Calculated properties

Task: estimate the LDA result for ZrSn₃S₆Se₂ (P3m1).
Answer: computed largest eigenvalue gap in the neighborhood of the Fermi level 0.338 eV and computed energy separation between the highest filled and lowest empty states 0.338 eV

Q: What does HSE06 give for ordered GaP₀.₈₇₅As₀.₁₂₅ (R3)?
A: The computed largest eigenvalue gap in the neighborhood of the Fermi level is 0.696 eV and the computed energy separation between the highest filled and lowest empty states is 0.696 eV.

Q: What does LDA give for P substituting for Se (site 1 of 3) in a sheet of Hf₂PtS₃Se₃ (1 out of 9)?
A: The computed largest eigenvalue gap in the neighborhood of the Fermi level is 0.620 eV and the computed energy separation between the highest filled and lowest empty states is 0.000 eV.

Q: What does HSE06 give for a neutral missing vanadium atom in scheelite ScVO₄ (calculated in a cell of 24 atoms)?
A: The computed largest eigenvalue gap in the neighborhood of the Fermi level is 2.240 eV, the computed energy separation between the highest filled and lowest empty states is 0.000 eV, the total spin moment per cell is 5 Bohr magnetons and the maximum spin magnetic moment on a single atom is 1.058 Bohr magnetons.
Experiment gives undoped ScVO4 (I41/amd) an optical gap of 3.49 eV (77 K, lowest band of the luminescence excitation spectrum).

Q: What does HSE06 give for Ni substituting for Cu in Cu2CrGaO4 (C2/m) (1 in 8) (remark: doubtful)?
A: The computed largest eigenvalue gap in the neighborhood of the Fermi level is 1.878 eV.
Experiment gives CuGa0.5Cr0.5O2 (alloy, rhombohedral delafossite, R-3m) an optical gap of 3.13 eV (film, 300 K, UV-Vis transmittance).

Task: estimate the HSE06 result for Zn substituting for P in a sheet of AgP₂VS₆ (1 out of 4) (remark: not the ground state).
Answer: computed largest eigenvalue gap in the neighborhood of the Fermi level 0.710 eV, computed energy separation between the highest filled and lowest empty states 0.710 eV, total spin moment per cell 3 Bohr magnetons and maximum spin magnetic moment on a single atom 1.837 Bohr magnetons

Q: What does SCAN+rVV10 give for a neutral Cu-on-Sc antisite defect (6-fold site) in CsSc₃Cu₂Te₆ (C2/m) (calculated in a cell of 36 atoms)?
A: The computed largest eigenvalue gap in the neighborhood of the Fermi level is 0.436 eV and the computed energy separation between the highest filled and lowest empty states is 0.000 eV.

Q: What does HSE06 give for ordered AlP₀.₂Sb₀.₈ (R3m)?
A: The computed largest eigenvalue gap in the neighborhood of the Fermi level is 0.968 eV and the computed energy separation between the highest filled and lowest empty states is 0.968 eV.

Task: estimate the HSE06 result for a neutral missing Sc atom in Sc₂InGaN₄ (Pmmm) (calculated in a cell of 32 atoms) (remark: doubtful: the moment doesn't fit the electron count, so bands are partly filled on this k-mesh).
Answer: computed largest eigenvalue gap in the neighborhood of the Fermi level 0.735 eV, computed energy separation between the highest filled and lowest empty states 0.000 eV, total spin moment per cell 2 Bohr magnetons and maximum spin magnetic moment on a single atom 0.389 Bohr magnetons

Task: estimate the r²SCAN0+SOC result for Au substituting for Cu in LaCu₄Ga (F-43m) (1 out of 16).
Answer: computed largest eigenvalue gap in the neighborhood of the Fermi level 1.012 eV and computed energy separation between the highest filled and lowest empty states 1.012 eV

Q: What does rSCAN give for a neutral As vacancy (site 8 of 8) in Ga3Al5As8 (Pm) (32-atom cell) (remark: doubtful: the k-points may have missed a band edge, or a crossing of bands)?
A: The computed largest eigenvalue gap in the neighborhood of the Fermi level is 0.659 eV.

Task: estimate the sX-LDA result for a neutral missing I atom (5-fold site) in tetragonal Rb₂TeI₆ (calculated in a cell of 36 atoms).
Answer: computed largest eigenvalue gap in the neighborhood of the Fermi level 1.122 eV, computed energy separation between the highest filled and lowest empty states 1.122 eV, total spin moment per cell 1 Bohr magnetons and maximum spin magnetic moment on a single atom 0.471 Bohr magnetons
Experimentally, undoped Rb2TeI6 (P4/mnc) has an optical gap of 1.46 eV (300 K, diffuse reflectance).

Q: What does mBEEF give for CoAsO₄ (Pnc2)?
A: The computed largest eigenvalue gap in the neighborhood of the Fermi level is 1.370 eV and the computed energy separation between the highest filled and lowest empty states is 1.370 eV.

Task: estimate the B3PW91 result for In₂ZrSe₃ (P2₁/m).
Answer: computed largest eigenvalue gap in the neighborhood of the Fermi level 0.578 eV and computed energy separation between the highest filled and lowest empty states 0.578 eV

Q: What does r2SCAN give for Bi substituting for Te in Mg₂CdHgTe₄ (I-4) (1 out of 16) (remark: doubtful)?
A: The computed largest eigenvalue gap in the neighborhood of the Fermi level is 1.061 eV.

Q: What does LDA give for Zn substituting for Cu in chalcopyrite CuAlSe₂ (1 out of 10)?
A: The computed largest eigenvalue gap in the neighborhood of the Fermi level is 0.961 eV and the computed energy separation between the highest filled and lowest empty states is 0.000 eV.
As measured, undoped CuAlSe2 (I-42d) has a band gap of 2.6 eV.

Q: What does r2SCAN give for Ni substituting for Ge in chalcopyrite MgGeP₂ (1 out of 8)?
A: The computed largest eigenvalue gap in the neighborhood of the Fermi level is 0.858 eV and the computed energy separation between the highest filled and lowest empty states is 0.000 eV.
As measured, undoped MgGeP2 (sphalerite, F-43m) has a band gap of 2.0 eV.

Q: What does HSE06 give for Zn substituting for In in InAl₅P₂Sb₄ (P1) (1 out of 4)?
A: The computed largest eigenvalue gap in the neighborhood of the Fermi level is 0.852 eV and the computed energy separation between the highest filled and lowest empty states is 0.000 eV.

Q: What does vdW-DF-cx give for a neutral Ga-on-In antisite defect in Mg₂In₃GaO₈ (R-3m) (calculated in a cell of 56 atoms)?
A: The computed largest eigenvalue gap in the neighborhood of the Fermi level is 2.083 eV and the computed energy separation between the highest filled and lowest empty states is 2.083 eV.

Q: What does HSE06 give for a neutral Na-on-Li antisite in NaLiPo (P4/nmm) (24-atom cell)?
A: The computed largest eigenvalue gap in the neighborhood of the Fermi level is 1.820 eV and the computed energy separation between the highest filled and lowest empty states is 1.820 eV.

Q: What does HSE06 give for Rh substituting for Sr in cubic SrTiO₃ (Pm-3m) (1 out of 8) (remark: doubtful: the cell's symmetry or starting geometry may have kept it from a lower structure)?
A: The computed largest eigenvalue gap in the neighborhood of the Fermi level is 2.189 eV, the computed energy separation between the highest filled and lowest empty states is 2.189 eV, the total spin moment per cell is 3 Bohr magnetons and the maximum spin magnetic moment on a single atom is 2.559 Bohr magnetons.
In experiments on undoped SrTiO3 (perovskite, Pm-3m), the band gap is 3.3 eV.

Q: What does PBEsol give for Sc substituting for Zr in MgZrRhIn (F-43m) (1 out of 16)?
A: The computed largest eigenvalue gap in the neighborhood of the Fermi level is 0.442 eV and the computed energy separation between the highest filled and lowest empty states is 0.000 eV.

Q: What does HSE06 give for a neutral missing S atom (next to 4 Zn) in Cd₂Zn₄S₃Te₃ (P3m1) (calculated in a cell of 48 atoms)?
A: The computed largest eigenvalue gap in the neighborhood of the Fermi level is 1.040 eV and the computed energy separation between the highest filled and lowest empty states is 1.040 eV.

Q: What does r2SCAN give for Sr substituting for Ba in Ba2CdWO6 (I4/m) (1 in 6)?
A: The computed largest eigenvalue gap in the neighborhood of the Fermi level is 3.605 eV and the computed energy separation between the highest filled and lowest empty states is 3.605 eV.